Simulation summary

Compound	Symmetry	System	Theory	Remark	Result	experiment
uranyl difluoride	R3̄m, No. 166	two-dimensional structure, 3L	r²SCAN	-	calculated minimum direct energy gap 2.754 eV	-
Ca2PtPd	P4/mmm	Zn substituting for Pd, 1 in 8	r²SCAN	-	length of lattice vector a 4.921 angstrom; length of lattice vector c 3.524 angstrom; ⟨d⟩ from the doped site to its 8 NNs 3.082 angstrom; relative variation of the volume per atom 0.758 %	-
As1 Ge1 Y2	-	(010)-oriented slab, roughly 11 angstroms thick, using the ordered phase's crystallographic axes, outermost yttrium atoms replaced by scandium	HSE	-	E_vac − E_F 4.4 eV	-
AgInSbS4	Imma	-	HSE	-	DOS near E_F (about ±0.4 eV) 0.281 states/eV per atom	-
La4 Lu1 O9 Y1	Cm, No. 8	-	BLYP	-	calculated maximum gap around the Fermi energy 4.027 eV; calculated HOMO-LUMO gap 4.027 eV	-
D022 niobium trialuminide	-	Ru on the Nb site, on 1 of 9 sublattice sites	vdW-DF2	-	DOS near E_F (about ±0.4 eV) 0.241 states/eV per atom	-
Al4 Pt2 Rh1 Ru1	P4mm, No. 99	-	r²SCAN	-	volume per atom 14 A^3/atom	-
PbBiSbO6	P312	-	GGA-PBEsol	-	formation energy per atom -1.2 eV atom⁻¹	-
ZrNbW2N4	P-6m2	-	r²SCAN	-	DOS near E_F (about ±0.4 eV) 0.250 states/eV per atom	-
Mo3Pt2N	P4132	-	r²SCAN	-	length of lattice vector a 6.853 angstrom	-
Se1 Te5 Zn6	Cm, No. 8	Hg on the Zn site (site 3 of 6), on 1 of 18 sublattice sites	r²SCAN	-	substitution energy E_sub 0.9 eV	-
Cu2 Mn1 Ni1	I4/mmm, No. 139	(100) face, thickness t = 3.5 Å	HSE	-	DOS near E_F (about ±0.2 eV) 0.323 states/eV per atom; spin polarization ratio near the Fermi energy -28.32 %; maximum atom-resolved spin moment 4.273 Bohr magnetons	-
La2 Ni1 Pd1 Sb2	P6̄m2, No. 187	(112̄0) face, thickness t = 6.7 Å	GGA-PBEsol	-	electron affinity χ 3.7 eV	-
Mo2 O9 Zn3	P2₁/m, No. 11	-	r²SCAN	-	formation energy per atom -1.9 eV atom⁻¹	-
As1 B8 N3 P4	Pmm2, No. 25	neutral B-on-As antisite defect, 64-atom supercell	r²SCAN	-	calculated maximum gap around the Fermi energy 0.204 eV; calculated HOMO-LUMO gap 0.204 eV	-
Ir1 Nb1	P4/mmm, No. 123	Lu on the Nb site, Lu doping level: 25%	AM05	-	DOS near E_F (about ±0.4 eV) 0.869 states/eV per atom	-
iridium diphosphide	P2₁/c, No. 14	(010) face, thickness t = 5.8 Å	GGA-PBEsol	-	ionization potential 5.3 eV	-
Pt1 S3 Se1 Sn1	Cm, No. 8	two-dimensional structure, 2L	HISS+SOC	-	calculated E_g 2.4 eV	-
ordered Mn₂Ga₀.₅Al₂.₅	C2/m, No. 12	(010) face, thickness t = 7.9 Å	r2SCAN+rVV10	-	DOS near E_F (about ±0.2 eV) 0.584 states/eV per atom; spin polarization ratio near the Fermi energy -26.81 %; maximum atom-resolved spin moment 3.766 Bohr magnetons	-
ZrAuAl2	Cmcm	-	r²SCAN	-	DOS near E_F (about ±0.2 eV) 0.560 states/eV per atom	-
Ga5 In2 Sb7	I4̄m2, No. 119	Hg on the Ga site (site 2 of 3), on 1 of 10 sublattice sites	r2SCAN+D3(BJ)	doubtful	net magnetic moment of the simulation cell (spin only) 0.407 Bohr magnetons; maximum atom-resolved spin moment 0.048 Bohr magnetons	-
Br5 Cs2 I1 Ti1	I4mm, No. 107	(100) face, thickness t = 7.7 Å	GGA-PBEsol	-	calculated minimum direct energy gap 1.434 eV	-
Ag1 K2 Se4 V1	Fddd, No. 70	(100) face, thickness t = 4.4 Å	r²SCAN	-	maximum atom-resolved spin moment 2.428 Bohr magnetons	-
Hf4IrZn3	Pmmm	neutral Ir-on-Hf antisite (next to 8 Zn), 32-atom cell	SCAN+rVV10	-	DOS near E_F (about ±0.4 eV) 0.612 states/eV per atom	-
Al2 Ga1 Ir2 La2	C2/m, No. 12	-	PET-OMAD-S (machine-learned potential)	-	G_H 32.38 GPa; modulus of elasticity (Hill average) 87.70 GPa; highest Γ-point phonon frequency of the simulation cell 313.4 cm-1; ΔH_mix relative to La₂Ir₂Al₃ (C2/m) and La₂Ir₂Ga₃ (C2/m) -0.746 meV per atom; ν (Hill average) 0.354; longitudinal acoustic velocity (polycrystalline average) 3.957 km s⁻¹	-
In3 O14 Sc1 Si4	R3̄m, No. 166	-	GGA-PBEsol	-	electron effective mass 0.33 m_0	-
Ti2Cr2CuTe8	Imm2	-	HSE	-	DOS near E_F (about ±0.4 eV) 0.223 states/eV per atom; spin polarization ratio near the Fermi energy 10.82 %; maximum atom-resolved spin moment 3.364 Bohr magnetons; ΔH_mix relative to Ti₄CuTe₈ (F4̄3m) and Cr₄CuTe₈ (F4̄3m) -28.16 meV per atom	-
α-cristobalite SiO2	P41212	-	r2SCAN+D4	-	volume per atom 14 A^3/atom	volume = 14.40 Å³/atom (338 K, diffraction)
rutile-type iridium dioxide	-	-	r2SCAN+rVV10	-	volume per atom 11 A^3/atom	volume = 10.68 Å³/atom (diffraction)
Co2HfSi2	I4/mmm	Ge substituting for Co, 1 in 10	PET-OMat-S (machine-learned potential)	-	substitution energy E_sub 2.5 eV	-
Cu1 Mg1 Rh1 Sn1	F4̄3m, No. 216	(110) face, thickness t = 8.9 Å	GGA-PBEsol	-	DOS near E_F (about ±0.2 eV) 0.433 states/eV per atom	-
VPt6Pd	P4/mmm	-	MACE-MPA-0 (machine-learned potential)	-	volume per atom 15 A^3/atom	-